| Crystal | Space group | Case | Method | Remark | Average volume per atom [Å^3/atom] | expt. |
|---|---|---|---|---|---|---|
| HfCuIn | P6_3mc, no. 186 | - | HSE06 | - | 18.8 | - |
| NaLiCuPS4 | I-4 | -0.8% biaxial strain in the (001) plane | PBEsol | - | 19.1 | - |
| KAuSe2 | P4/mbm, no. 127 | (100) in-plane biaxial strain of -2% | HSE06 | - | 28.0 | unstrained KAuSe2 (P4/mbm): volume = 27.16 Å³/atom (diffraction) |
| Rh3CuIn4 | P4/mmm | - | HSE06 | - | 16.5 | - |
| In3BP2As2 | Amm2, no. 38 | - | HSE06 | - | 23.1 | - |
| Sc2GaP | R-3m | - | PET-MAD-S 1.6 (machine-learned potential) | - | 20.4 | - |
| Ca3PbF8 | Pm-3m | - | PBEsol | - | 14.2 | - |
| TaSn | I4/mmm, no. 139 | - | SevenNet-l3i5 (machine-learned potential) | doubtful: it relaxed to a cell whose proportions differ from the given one's by over 8% | 23.0 | - |
| NbAuLi | Cmme, no. 67 | pressurized to 3 GPa | SG4 | - | 15.6 | - |
| Ba2SnPbO6 | C2/m, no. 12 | - | r2SCAN | - | 14.9 | - |
| PtAu2 | C2/m, no. 12 | +2.4% strain applied along the [100] axis | PBEsol | - | 16.3 | - |
| SnTiSSe3 | P3m1, no. 156 | - | r2SCAN+D3(BJ) | - | 23.4 | - |
| LaCo2B2 | I4/mmm, no. 139 | pressurized to 6 GPa | PBEsol | - | 12.3 | - |
| BeHg3Te2S2 | Cmm2, no. 35 | - | r2SCAN+SOC | - | 26.9 | - |
| B2 YAl | - | - | BEEF-vdW | - | 23.3 | - |
| Cs2PdCuCl6 | I4/mmm | - | SevenNet-l3i5 (machine-learned potential) | - | 28.6 | - |
| strontium zinc tungstate | I4/m, no. 87 | - | HISS+SOC | - | 12.3 | Sr2ZnWO6 (Fm-3m): volume = 12.59 Å³/atom (diffraction) |
| NiGe | I41/amd | - | HISS | - | 12.4 | NiGe (Pnma): volume = 13.40 Å³/atom (diffraction) |
| Sr2BaAl | P4mm, no. 99 | - | AM05 | - | 40.9 | - |
| PtGaGe | F-43m | - | r2SCAN+SOC | - | 17.6 | - |
| Mo3TiV2C6 | P3m1 | - | HSE06 | - | 9.6 | - |
| CS14 | R-3m, no. 166 | pressurized to 4.5 GPa | r2SCAN+D3(BJ) | - | 20.8 | CS14 (R-3m) at ambient pressure: volume = 25.30 Å³/atom (diffraction) |
| Zr2ZnAl3 | P6_3/mmc, no. 194 | - | PET-OMAD-S (machine-learned potential) | - | 17.0 | - |
| Cs2Li4BiSb | Pmm2, no. 25 | - | HSEsol+SOC | - | 31.5 | - |
| HfTeS4 | C2/m, no. 12 | - | LDA | - | 22.1 | - |
| CsAgAsCl6 | C2, no. 5 | +1% strain applied along the [001] axis | r2SCAN | - | 34.0 | - |
| RbGaBiH | P3m1, no. 156 | - | r2SCAN | - | 27.8 | - |
| LaFeGe3 | I4mm, no. 107 | - | r2SCAN+SOC | - | 18.8 | volume = 19.01 Å³/atom (295 K, diffraction) |
| aluminum nitride | R3m, no. 160 | - | LDA | - | 10.2 | AlN (P63mc): volume = 10.43 Å³/atom (diffraction) |
| Sr2AuO4 | I4/mmm, no. 139 | - | MACE-MPA-0 (machine-learned potential) | - | 15.3 | - |
| Al2SbBi | I-42d | - | revPBE0 | - | 31.0 | - |
| HfCu4Zn | F-43m | - | revTPSS | - | 13.1 | - |